HfTi2N3 (I4/mmm) by MACE-MPA-0 (machine-learned potential) → cell volume per atom 10.4 Å³ per atom
CCr (I4/mmm, No. 139), on the lattice of CrN by PBE → D(E) averaged from about 0.4 eV below to about 0.4 eV above E<sub>F</sub> 1.100 states/eV per atom, maximum site-projected spin moment 0.000 μB
Na<sub>2</sub>Nb<sub>3</sub>S<sub>6</sub> (R32, No. 155), +2% uniaxial strain along [0001] by PBEsol → energy relative to the unstrained structure 1.582 meV atom⁻¹, uniaxial stress (+ tensile, − compressive) 1.581 GPa
CuO<sub>3</sub>Si (Pmn2<sub>1</sub>, No. 31), at 2 GPa by HSE06 → calculated band-gap energy 0.00 eV; vs experiment: CuO3Si (dehydrated dioptase, R-3) at ambient pressure: band gap = 3.52 eV (powder, 300 K, UV-VIS reflectance)
MgO<sub>2</sub>Zn (P-4m2, No. 115) by PET-MAD-S 1.6+D3(BJ) (machine-learned potential) → lowest optical phonon frequency at Γ (imaginary shown as negative) 188.6 cm⁻¹
Ga4N3P (Imm2) by HSE06@PBE → calculated E<sub>g</sub>^dir 1.046 eV
CuGd<sub>2</sub>O<sub>4</sub> (I4/mmm, No. 139), -1.5% uniaxial strain along [110], other dimensions held by MACE-MPA-0 (machine-learned potential) → energy relative to the unstrained structure 3.001 meV atom⁻¹, uniaxial stress (+ tensile, − compressive) -4.997 GPa
Ge<sub>6</sub>PbSi<sub>5</sub> (P3m1, No. 156) by PBEsol → D(E) averaged from about 0.4 eV below to about 0.4 eV above E<sub>F</sub> 0.142 states/eV per atom
Ag4FCl3 (P4/mmm), +1% biaxial strain in the (110) plane by GFN1-xTB (tight binding) → cell volume per atom 20.4 Å³ per atom
AlAsPTl (R3m, No. 160) by PET-OMat-S (machine-learned potential) → B<sub>0</sub> 56 GPa
GaSb by PBE → B<sub>0</sub> 45 GPa; vs experiment: bulk modulus = 56 GPa (polycrystal, 298 K)
NbSe<sub>8</sub>W<sub>3</sub> (Pmm2, No. 25) by optB88-vdW → ΔH<sub>f</sub> -0.61 eV/atom